Simulation summary

PET-OMAD-S (machine-learned potential) run on Mg6S3Te2Se (P31m) finished: bulk modulus = 44 GPa
PET-OMAD-S (machine-learned potential) run on ordered Hf0.8Zr0.2N (R-3m, rhombohedral) finished: bulk modulus = 259 GPa
PET-OMAD-S (machine-learned potential) run on bct C (I4/mmm) finished: bulk modulus = 395 GPa [observed: C (diamond, Fd-3m): bulk modulus = 442 GPa (ultrasonic measurement)]
WC run on lithium silver tin antimonide (LiAgSnSb2) (P-4m2, tetragonal) finished: bulk modulus = 48 GPa
PET-OMat-S (machine-learned potential) run on ordered Si0.5Ge0.5 (Imm2, orthorhombic) finished: bulk modulus = 72 GPa
MACE-MPA-0 (machine-learned potential) run on barium niobium zirconium oxide (Ba2NbZrO6) (P4/mmm, tetragonal) finished: bulk modulus = 151 GPa
r2SCAN+D3(BJ) run on indium gallium aluminum arsenide (InGaAlAs3) (P3m1, trigonal) finished: bulk modulus = 71 GPa
PET-OMat-S (machine-learned potential) run on magnesium iron arsenide (Mg3Fe3As4) (P-43m, cubic) (remark: not the ground state) finished: bulk modulus = 60 GPa
DFT-PBEsol run on NaCu2 intermetallic (Fd-3m, cubic), fixed NaPt2 cell finished: bulk modulus = 32 GPa
PET-OMat-S (machine-learned potential) run on FeCo2Pd intermetallic (P4/mmm, tetragonal) finished: bulk modulus = 169 GPa
PET-MAD-S 1.6 (machine-learned potential) run on NbSiC2 (P3m1) finished: bulk modulus = 200 GPa
PET-OMat-S (machine-learned potential) run on manganese nickel aluminum carbide (Mn6NiAlC2) (P4/mmm, tetragonal) finished: bulk modulus = 109 GPa
MACE-MPA-0 (machine-learned potential) run on palladium indium antimonide (Pd2InSb) (Pmma, orthorhombic) finished: bulk modulus = 83 GPa
PET-OMat-S (machine-learned potential) run on niobium phosphide (Nb5P6) (P6_3/mcm, hexagonal) finished: bulk modulus = 116 GPa
DFT-PBEsol run on Ba2RuTaO6 (Fm-3m) finished: bulk modulus = 187 GPa
rigid-ion Morse (force field) run on ordered Zn2Sn0.5Si0.5O4 (I-4, tetragonal) finished: bulk modulus = 121 GPa